DFT results

Calculations on Cs2PtBr3F3 (space group Fmm2) with r2SCAN+D3(BJ)+SOC yield a calculated electronic band gap of 1.73 eV.
With PBEsol, we obtain for Cr$_{2}$WHfN$_{4}$ (space group P3m1, No. 156) (-3% (0001) biaxial strain) (remark: doubtful) a strain perpendicular to the (0001) plane of 1.604 %.
Calculations on CrFeNiZn (space group P4mm, No. 99) with PBEsol yield a heat of formation of 0.26 eV atom⁻¹.
Calculations on rock-salt magnesium sulphide (+3% (001) biaxial strain) with PBE yield a static dielectric constant ε$_{0}$ of 23.0. In experiments on unstrained MgS (rock salt, Fm-3m), the static permittivity is 11.
Calculations on CaMgPt$_{3}$O$_{8}$ (space group R3m, No. 160) with PBEsol (remark: doubtful) yield a hole effective mass m$_{h}$* harmonically averaged over directions of 6.914 m_0.
With MACE-MPA-0 (machine-learned potential), we obtain for a two-dimensional crystal of NbMoS$_{4}$ a heat of formation of -0.94 eV atom⁻¹.
Calculations on aluminium nitride (AlN) with r²SCAN yield a heat of formation of -1.69 eV atom⁻¹. Experimentally, AlN (P63mc) has a formation enthalpy of -76.5 kcal/mol, or -1.66 eV/atom (298 K).
With revPBE, we obtain for a two-dimensional crystal of W$_{3}$Se$_{5}$S a calculated electronic band gap of 1.55 eV.
With revPBE, we obtain for CuNb (space group Pm-3m) an average band velocity magnitude at E$_{F}$ of 3.877 10⁵ m/s.
Calculations on Sr$_{2}$ScNbO$_{6}$ (space group P4/mmm, No. 123) with PBEsol yield a cell volume per atom of 13.1 Å^3/atom.
Calculations on Cs2SbCl6 (space group I41/amd) (-3% biaxial strain in the (100) plane) with PBEsol yield a cell parameter along the c axis of 20.01 angstrom, a D$_{calc}$ of 3.741 g/cm³, an avg. NN distance r$_{NN}$ of 2.739 angstrom, a shortest Cs–neighbor distance in the first coordination shell of 3.514 angstrom, a longest Cs–X distance (X = first-shell neighbor) of 3.709 angstrom and a strain perpendicular to the (100) plane of 2.589 %. In the lab, unstrained Cs2SbCl6 (I41/amd) shows a = 10.465, c = 21.009 Å (powder neutron diffraction).
With MS2, we obtain for ordered Hf$_{0.625}$Ti$_{0.375}$N (space group C2/m, No. 12) a calculated electronic band gap of 0.00 eV.
With r²SCAN, we obtain for Co$_{3}$Ni$_{4}$Cu$_{3}$ (space group P3m1, No. 156) a cell volume per atom of 10.8 Å^3/atom.
With SevenNet-l3i5 (machine-learned potential), we obtain for ordered Hf$_{0.8}$Zr$_{0.2}$S$_{2}$ (space group C2/m, No. 12) a cell volume per atom of 19.5 Å^3/atom.
With rev-vdW-DF2, we obtain for PHF$_{2}$ (space group P2$_{1}$2$_{1}$2$_{1}$, No. 19) (-0.75% (001) biaxial strain) a calculated lowest direct band-gap energy E$_{dir}$ of 3.341 eV.
Calculations on CuPt-ordered Ga$_{0.5}$Al$_{0.5}$As with SevenNet-0 (machine-learned potential) yield a heat of formation of -0.43 eV atom⁻¹.